DFT results

- SrMgLa2O5 in Immm, no. 71: DFT-r2SCAN hole mass (harmonic mean over directions) 1.541 m_e
- Sn3MoSe2Te6 in P3m1: HSE12 computed band gap 0.0 eV
- C34H20F4O2 in P-1, no. 2, at 6 GPa: HISS computed band gap 1.6 eV
- YCuSTe in P21/c, no. 14: DFT-PBEsol lowest optical phonon at the zone centre (negative if imaginary) 56.58 cm⁻¹
- Ni6Cu5Al in Immm, no. 71, -1% uniaxial strain along [010]: EV93 density of states within about 0.4 eV of the Fermi level 1.111 states/eV per atom
- Cd3Zn2Te5 in I-4m2: DFT-r2SCAN volume 32 Å³ per atom
- Ti2Co in I4/mmm: DFT-HSE06 computed band gap 0.0 eV [experiment: Ti2Co (Fd-3m): band gap = 0 eV (a metal, no gap)]
- AgCNS in C2/c, no. 15, +3% uniaxial strain along [100], other dimensions held: N12-SX computed band gap 3.5 eV [experiment: AgCNS (C2/c): band gap = 3.4 eV (powder, nanostructure, diffuse reflectance)]
- WMo2Ni in R-3m, no. 166: DFT-r2SCAN volume 15 Å³ per atom
- RbCuC2 in P42/mmc, no. 131: DFT-HSE06 volume 26 Å³ per atom [experiment: volume = 25.13 Å³/atom (diffraction)]
- SrIr2O6 in P-31m, no. 162, +1.5% uniaxial strain along [0001]: DFT-r2SCAN lattice constant a 5.292 Å, lattice constant c 5.278 Å, density 7.370 g/cm³, mean distance to the nearest neighbour 2.031 Å, shortest distance from O to its first shell of neighbours 1.967 Å, longest distance from O to its first shell of neighbours 1.967 Å
- U2Nb in P6/mmm, no. 191: SCAN density of states within about 0.2 eV of the Fermi level 1.538 states/eV per atom, mean Fermi velocity 2.247 10⁵ m/s
- Y2NiZn in P4/mmm, no. 123: HISS density of states within about 0.2 eV of the Fermi level 0.530 states/eV per atom, mean Fermi velocity 5.102 10⁵ m/s, shear modulus (Hill average) 33.02 GPa, Young's modulus (Hill average) 86.23 GPa, elastic constant C11 126.8 GPa, elastic constant C12 49.37 GPa
- MnP-type MoAs in Pnma, -1% biaxial strain in the (001) plane: DFT-r2SCAN volume 16 Å³ per atom
- KSmSe2 in R-3m, no. 166, +2% uniaxial strain along [11-20]: PET-OMat-S (machine-learned potential) energy relative to the unstrained cell 2.195 meV/atom, uniaxial stress, positive in tension 1.148 GPa
- Sc2Se2Te in Immm, no. 71, +1% biaxial strain in the (001) plane, other dimensions held: SCAN+rVV10 computed smallest direct gap 1.521 eV